First-principles data

When Fe2PdNi (P4/mmm) is calculated with MACE-MPA-0 (machine-learned potential), the formation energy per atom is -0.02 eV per atom.
When trigonal ordered Si$_{0.5}$Ge$_{0.5}$ (P3m1, No. 156) (-0.5% uniaxial strain along [1-100]) is calculated with GFN1-xTB (tight binding), the cell volume per atom is 23.1 A^3/atom.
When tetragonal In$_2$CO (P4/mmm, No. 123) is calculated with PBE+D4, the average Fermi velocity is 7.859 10⁵ m/s.
When Mg3Pb (P63/mmc) (on the lattice of Mg3Ge) is calculated with PBEsol, the density of states within about 0.2 eV of the Fermi energy is 0.340 states/eV per atom.
We ran PBEsol on tetragonal Cs$_2$AgPBr$_6$ (P4/mmm, No. 123) and found that its density of states within about 0.2 eV of the Fermi energy is 0.144 states/eV per atom.
Experimentally, HgSe (F-43m) has a highest zone-centre phonon of 133 cm⁻¹ (90 K, Raman scattering). We ran PBEsol on wurtzite HgSe (remark: without LO-TO splitting) and found that its highest optical phonon frequency at Γ is 176 cm-1.
We ran MACE-MPA-0 (machine-learned potential) on monoclinic CTe$_3$O (Cm, No. 8) (remark: doubtful: it includes the strain energy of another functional's geometry) and found that its formation energy per atom is 0.36 eV per atom.
When Ta2W3Nb (Cmm2) is calculated with optB88-vdW, the formation energy per atom is -0.02 eV per atom.
We ran PBEsol on layered LiTiO$_2$ (R$\bar{3}$m, No. 166) (-1.6% uniaxial strain along [1-100]) and found that its mean transverse strain ε$_{trans}$ is 0.353 %.
We ran PBEsol on orthorhombic TiRuPd$_2$Si$_8$ (Cmmm, No. 65) (at 12 GPa) and found that its density of states within about 0.4 eV of the Fermi energy is 0.338 states/eV per atom.
When tetragonal Hf$_2$Ag (I4/mmm, No. 139) (on the lattice of Hf2Cu) is calculated with PBE, the density of states within about 0.2 eV of the Fermi energy is 0.392 states/eV per atom and the average Fermi velocity is 4.606 10⁵ m/s.
When tetragonal Cu$_2$CdSnO$_4$ (I4mm, No. 107) (at 15 GPa) is calculated with r²SCAN+D3(BJ), the density of states within about 0.2 eV of the Fermi energy is 0.376 states/eV per atom.